Computed values

| Compound | Space group | System | Theory | Remark | Result | lab value |
|---|---|---|---|---|---|---|
| CdGeSTe | R3m | - | HSE06 hybrid DFT | - | calculated minimum direct band gap 1.186 eV | - |
| Pd4GeSi3 | Pm | - | DFT (PBEsol) | - | ΔH_f -0.59 eV per atom | - |
| Sn2GeSe3 | P-3m1, No. 164 | - | DFT (PBE) | - | V/N 25.9 Å³ per atom | - |
| hcp Rh | P63/mmc | - | GFN1-xTB (tight binding) | - | V/N 14.4 Å³ per atom | Rh (Fm-3m): volume = 13.75 Å³/atom (diffraction) |
| B1 cesium chloride | - | -2% uniaxial strain parallel to [110] | GW (G₀W₀@PBE) | - | calculated band gap E_g 7.55 eV | unstrained CsCl (Pm-3m): band gap = 8.1 eV |
| Si2GeN4 | P21/m, No. 11 | -2% uniaxial strain parallel to [100] | DFT-LDA | - | hole effective mass (harmonic mean over directions) 1.101 m_e; strain energy E_s 3.583 meV/atom; uniaxial stress (tension positive) -5.101 GPa | - |
| TiSnSe3Te | P3m1 | on the lattice of HfSnSe3Te | DFT-LDA | doubtful | density of states within about 0.2 eV of the Fermi energy 0.177 states/eV per atom | - |
| YSc3GaN5 | Cm, No. 8 | - | DFT (PBE) | doubtful: it includes the strain energy of another functional's geometry | ΔH_f -1.41 eV per atom | - |
| antimony triiodide | P63, No. 173 | - | DFT (PBEsol) | - | calculated band gap E_g 1.01 eV | SbI3 (R-3): band gap = 2.3 eV |
| Ni3Cu | P-6m2, No. 187 | - | DFT (PBE) | - | calculated band gap E_g 0.00 eV | - |
| aluminum nitride | Fm-3m, No. 225 | - | GW (G₀W₀@PBE) | - | calculated minimum direct band gap 6.874 eV | AlN (F-43m): smallest direct gap = 5.93 eV (film, spectroscopic ellipsometry) |
| ordered W0.5Mo0.5S2 | P-6m2, No. 187 | under biaxial strain of -1% in the (0001) plane | DFT-LDA | - | strain energy E_s 3.584 meV/atom; average in-plane stress (σ_xx + σ_yy)/2 (tensile > 0) -3.179 GPa | - |
| Cd3SSe2 | Imm2, No. 44 | - | DFT (PBE) | - | a-axis length 4.321 Å; unit-cell edge length b 12.97 Å; lattice parameter c 6.113 Å; calculated density 5.110 g/cc; mean nearest-neighbour (NN) spacing 2.611 Å | - |
| Pb2ZnF6 | I4/mmm | at 5 GPa | HSE06@PBE | - | calculated minimum direct band gap 6.201 eV | - |
| PbSnCl4 | R-3m | -2.4% biaxial strain in the (11-20) plane | DFT (PBE) | - | V/N 28.2 Å³ per atom | - |
| Sr2GeTiO6 | P-3m1, No. 164 | - | SevenNet-l3i5 (machine-learned potential) | - | V/N 13.6 Å³ per atom | - |
| AuSbS2 | C2/m, No. 12 | under 2 GPa | DFT (PBE) | doubtful | avg. Fermi velocity v_F 8.191 10⁵ m/s | - |
| TaNbO5 | P21/m | - | PBE0@PBE | - | calculated minimum direct band gap 4.660 eV | - |
| Ba2SrO3 | P-3m1, No. 164 | under 3 GPa | DFT (PBE) | - | a-axis length 3.821 Å; lattice parameter c 9.400 Å; calculated density 5.731 g/cc; mean nearest-neighbour (NN) spacing 2.688 Å; shortest O nearest-neighbour distance 2.631 Å; longest center-to-vertex distance in the O coordination polyhedron 2.745 Å | - |
| InAl2N3 | Cmc21, No. 36 | +1.5% uniaxial strain parallel to [001] | r2SCAN meta-GGA | - | strain energy E_s 2.084 meV/atom; uniaxial stress (tension positive) 3.812 GPa | - |
| hafnium germanate | P2/c, No. 13 | - | DFT (PBE) | - | CBM effective mass 0.56 m_e | - |
| ordered Mg0.75Zn0.25O | Pmm2, No. 25 | under biaxial strain of +1.5% in the (010) plane | HSE06@PBE | - | calculated minimum direct band gap 4.422 eV | - |
| EuSiN2 | P3m1, No. 156 | - | DFT (PBEsol) | doubtful | density of states within about 0.2 eV of the Fermi energy 0.344 states/eV per atom; spin polarisation of the electronic states near the Fermi level 80.30 % | - |
| NaCl-type silver chloride | - | - | GW (G₀W₀@LDA) | - | calculated band gap E_g 2.35 eV | band gap = 3.2 eV (298 K) |